Simulation summary

Pb3Br4Cl10 (C2/m, no. 12); r²SCAN+rVV10; density: 4.25 g/cm³; energy relative to competing phases: 67 meV atom⁻¹; atomization energy per atom: 2.44 eV per atom
Sr19V12O49 (strontium vanadium oxide) (P3, no. 143), ISPIN = 1; r²SCAN; E_form: -3.08 eV per atom
AgSn2F5 (silver tin fluoride) (I4/mmm, no. 139); r²SCAN+rVV10; E_form: -2.13 eV per atom
Cd(NO3)Br (Pna21, no. 33); r²SCAN+rVV10; E_form: -0.70 eV per atom
Ti4AgC2I (P-6m2, no. 187); r²SCAN+rVV10; largest atomic magnetic moment: 0.24 Bohr magnetons; net magnetization: 0.13 T; unsigned degree of spin polarisation at E_F: 5 %; lowest energy among non-FM spin configurations, referenced to FM: 4.4 meV per magnetic atom
Lu-Zr-Tc-Be compound LuZrTcBe (P4mm, no. 99); linear response in PBEsol; total EPC strength: 0.50
Li2Mo3S4 (lithium molybdenum sulfide) (R-3, no. 148); B3LYP; calculated E_g^dir: 2.75 eV; density: 4.60 g/cm³
Ca-Mg-Ag compound Ca2Mg3Ag (P63/mmc, no. 194); r²SCAN; volume: 26.0 Å3/atom
Ca2GaAlSi2 (Imm2); isotropic Eliashberg theory in PBEsol; superconducting critical temperature T_c from the isotropic Eliashberg equations: 6.3 K
321 phase Nb3CAs2, wavelength: 633, thickness: 10; r²SCAN+rVV10; lowest principal plasma energy: 3.45 eV; plasma frequency anisotropy ω_p,mid/ω_p,max along the principal axes: 1; reflectance at 633 nm: 50 %; Q_LSP (−ε′/ε″) at 633 nm: 0.00; lightness index L*: 75; CIE a*: 1
GaTeCl (Pnnm, no. 58); DD-r²SCANH with spin-orbit coupling; difference between the lowest direct and fundamental band gaps (E_dir − E_g) in DD-r2SCANH: 0.06 eV
IrPt2B3 (C2/m); r²SCAN; total magnetic moment per atom: 0.00 μB/atom
CsLiCrO4 (F-43m); r²SCAN; E_form: -2.17 eV per atom
SrIrB (strontium iridium boride) (Cmce, no. 64); r²SCAN; calculated VBM–CBM gap: 0.00 eV
BiTaO4 (bismuth tantalum oxide) (Cmc21, no. 36); r²SCAN+D3; volume: 13.7 Å3/atom; vs experiment: BiTaO4 (Pnna): volume 13.72 Å³/atom (diffraction)
NaBaNiGa (Cmcm); PBEsol; volume: 29.2 Å3/atom
LiCa2RhN2 (lithium calcium rhodium nitride) (Pmmm, no. 47); r²SCAN; ρ_max/ρ_min over crystal directions in r2SCAN: 73.60; Ziman resistivity ρ_e-ph at T = 77 K (r²SCAN): 0.65 μΩ-cm; temperature coefficient of the phonon-limited resistivity at 300 K: 0.449 % per K; Drude relaxation time at 300 K (r2SCAN): 41.9 fs; unscreened plasma frequency ω_p from the r²SCAN functional: 4.21 eV; 300 K resistivity of 8-nm-wide square nanowires calculated with the r²SCAN functional: 3.4 μΩ-cm
Pb2OIF (Cmme); r²SCAN; total magnetic moment per atom: 0.00 μB/atom
Li2MgH4 (lithium magnesium hydride) (Imma, no. 74); r²SCAN+rVV10; calculated E_g^dir: 3.97 eV
PbTiO3 (lead titanium oxide) (R-3c, no. 167); HSE06; calculated E_g^dir: 2.66 eV
Sr-Ni-Cu-Ga compound Sr2NiCu3Ga2 (R3m, no. 160); r²SCAN+rVV10, from the Fermi surface; mean plasma energy ħω_p: 5.50 eV
PbReO4I (R3, no. 146); r²SCAN+rVV10; total magnetic moment per atom: 0.00 μB/atom
Mg-Tl compound Mg2Tl (I41/amd, no. 141); r²SCAN; density: 6.09 g/cm³; energy relative to competing phases: 26 meV atom⁻¹; atomization energy per atom: 1.87 eV per atom; total DOS at the Fermi energy: 0.35 per eV per atom; vs experiment: Mg2Tl (Fe2P type, P-62m): density 6.05 g/cm³ (powder, X-ray density)
HfTiBN (Cmcm, no. 63); r²SCAN; volume: 11.1 Å3/atom